First-principles data

Calculations on ZrIr2Pt (P4/mmm) with r²SCAN yield a frequency of the lowest Γ-point optical mode (negative values denote imaginary frequencies) of 128.7 1/cm, a ρ_ab (phonon-limited, 300 K) of 8.400 μΩ-cm, a phonon contribution to the c-axis resistivity at 300 K of 8.984 μΩ-cm, an electron-phonon coupling constant λ of 0.241 and a mean free path of electrons at 300 K of 15.37 nm. Calculations on La2Rh4CoNiB2 (I4/mmm, tetragonal) with PBEsol yield a volume per atom of 14.4 Å3/atom. With HSE06, we obtain for NaLi2Tl2Br5 (Cm, monoclinic) a volume per atom of 29.6 Å3/atom. With PBEsol+U, we obtain for titanium(IV) oxide-II (ε_[010] = +1.2%, uniaxial) a theoretical band gap of 2.68 eV. Measurements on TiO2 (Pbcn) find a band gap of 3.18 eV (powder, nanostructure, valence-loss EELS and UV-VIS diffuse reflectance). Calculations on Ta4WRu3 (P4/mmm) with r²SCAN yield a theoretical band gap of 0.00 eV. Calculations on HfVS2Se2 (C2/m) with PBEsol (remark: doubtful: it includes the strain energy of another functional's geometry) yield a heat of formation of -1.14 eV per atom. Calculations on Sc6CoPtCu4 (C2/m) with SevenNet-l3i5 (machine-learned potential) yield a Hill shear modulus of 33.09 GPa, an E_Hill of 89.73 GPa, a highest Γ-point phonon frequency of the simulation cell of 236.7 1/cm, an excess enthalpy over a mechanical mixture of Cmmm Sc3CoCu2 and Cmmm Sc3PtCu2 of 3.562 meV atom⁻¹, a Poisson's ratio ν_H in the Hill approximation of 0.356 and a longitudinal sound velocity v_l (polycrystalline) of 4.851 km s⁻¹. With MS-PBEl, we obtain for NBrCl (P-1, triclinic) (+0.8% (100) biaxial strain) a theoretical minimum direct band gap of 2.484 eV. Calculations on Ta2VB4 (Immm, orthorhombic) with HSE06 yield a frequency of the lowest Γ-point optical mode (negative values denote imaginary frequencies) of 161.5 1/cm. With r²SCAN, we obtain for TaNbAsBi (Pmm2, orthorhombic) a heat of formation of -0.10 eV per atom. Calculations on rock-salt CdS (Fm-3m) (+3% uniaxial strain along [001]) with PBEsol yield a volume per atom of 19.9 Å3/atom. Measurements on unstrained CdS (F-43m) find a volume of 24.81 Å³/atom (diffraction). With r2SCAN+rVV10, we obtain for Zn5S2Se2Te (Imm2) a volume per atom of 22.2 Å3/atom. With HISS, we obtain for ordered PdIn0.5Al0.5 (P63/mmc, hexagonal) an average DOS within approximately ±0.2 eV of the Fermi level of 0.251 states/eV per atom. Calculations on Sr2Ag3 (Immm, orthorhombic) with PBEsol yield a longitudinal sound velocity v_l (polycrystalline) of 3.224 km s⁻¹, a transverse wave speed c_T in a polycrystalline solid of 1.575 km s⁻¹ and a Debye temperature (elastic) of 177.2 K. Calculations on TiTa2SiC4 (P3m1) with SevenNet-0 (machine-learned potential) yield a frequency of the lowest Γ-point optical mode (negative values denote imaginary frequencies) of 51.49 1/cm. With MS1, we obtain for CsRbLi2Br4 (Amm2) a m_e* of 0.42 mₑ. Calculations on ordered Hg0.25Zn0.75Se0.25Te0.75 (Pmm2, orthorhombic) with PBEsol yield a Debye temperature (elastic) of 202.1 K. With HSE06+D3, we obtain for CaMgVI6 (P312, trigonal) (+1% (0001) biaxial strain) a volume per atom of 37.5 Å3/atom. With PBEsol, we obtain for AgIn (P-1, triclinic) an average DOS within approximately ±0.2 eV of the Fermi level of 0.280 states/eV per atom, a direction-averaged Drude plasma frequency of 6.828 eV and a direction-averaged resistivity scaling figure of merit (ρ_0λ) of 12.88 10⁻¹⁶ Ω m². Calculations on CdHgSSe (R3m) with LDA (remark: doubtful: it includes the strain energy of another functional's geometry) yield a heat of formation of -0.38 eV per atom. Calculations on 2H-copper aluminum dioxide (P63/mmc, hexagonal) (ε_[1-100] = -4.5%, uniaxial) with r²SCAN yield a frequency of the lowest Γ-point optical mode (negative values denote imaginary frequencies) of 75.62 1/cm, a lattice thermal conductivity (κ_xx + κ_yy + κ_zz)/3 at 300 K of 73.61 W/(m·K), a basal-plane (⊥ c) lattice thermal conductivity at T = 300 K of 68.00 W/(m·K), a c-axis κ_lat at 300 K of 84.83 W/(m·K) and a κ_l,avg (300 K, no isotope scattering) of 74.92 W/(m·K). Experimentally, unstrained CuAlO2 (delafossite, R-3m) has a thermal conductivity of 3.5 W/(m K) (298 K) and a thermal conductivity of 3.5 W/(m K) (298 K, bulk material). With GFN1-xTB (tight binding), we obtain for AlB3N4 (Cm) (+1.6% uniaxial strain along [100], other dimensions held) (remark: doubtful: it relaxed to a cell whose proportions differ from the given one's by over 8%) a strain energy per atom of 0.589 meV atom⁻¹ and a tension-positive uniaxial stress of 1.204 GPa. Calculations on TaNS (C2/m, monoclinic) with r2SCAN+D3(BJ)-ATM yield a harmonic average of the effective mass of holes over crystal directions of 1.100 mₑ. Calculations on ordered W0.25Mo0.75Se2 (P-6m2, hexagonal) (uniaxial ε_[11-20] = +1.5%, ε_⊥ = 0) with HSE06+D3(BJ) yield a theoretical minimum direct band gap of 1.801 eV, a strain energy per atom of 2.864 meV atom⁻¹ and a tension-positive uniaxial stress of 3.170 GPa. With HSEsol, we obtain for Si4C3Ge (P-43m, cubic) (P = 6 GPa) an average DOS within approximately ±0.2 eV of the Fermi level of 0.070 states/eV per atom. Calculations on TaNb2Cr2Mo (Cmmm, orthorhombic) with PBEsol+DMFT yield a maximum dynamically screened moment of a d shell in the paramagnetic state of 0.315 μ_B, a highest instantaneous on-site magnetic moment of the d electrons of 2.051 μ_B and an effective mass enhancement of 1.217. Calculations on LuAu2Si2 (I4/mmm, tetragonal) with LDA yield an average DOS within approximately ±0.2 eV of the Fermi level of 0.228 states/eV per atom. Calculations on Li2MgZnN2 (R3m) with PBEsol yield a Debye temperature (elastic) of 742.0 K. Calculations on ordered Mg0.2Zn0.8Se0.2Te0.8 (Imm2, orthorhombic) (uniaxial ε_[001] = +2.4%, ε_⊥ = 0) with LDA yield a strain energy per atom of 3.495 meV atom⁻¹ and a tension-positive uniaxial stress of 1.708 GPa. Calculations on AlAsGeSe (P3m1, trigonal) with optB88-vdW yield a heat of formation of -0.47 eV per atom. With PBEsol, we obtain for scheelite-type calcium molybdenum oxide (+1% (110) biaxial strain) (remark: without LO-TO splitting) a highest phonon wavenumber at q = 0 (without LO–TO splitting) of 877 1/cm. Experimentally, unstrained CaMoO4 (I41/a) has a highest zone-centre phonon of 877 cm⁻¹ (Raman spectroscopy). With HISS, we obtain for SrPtO3 (Imma) (-1% biaxial strain in the (100) plane) a volume per atom of 11.9 Å3/atom.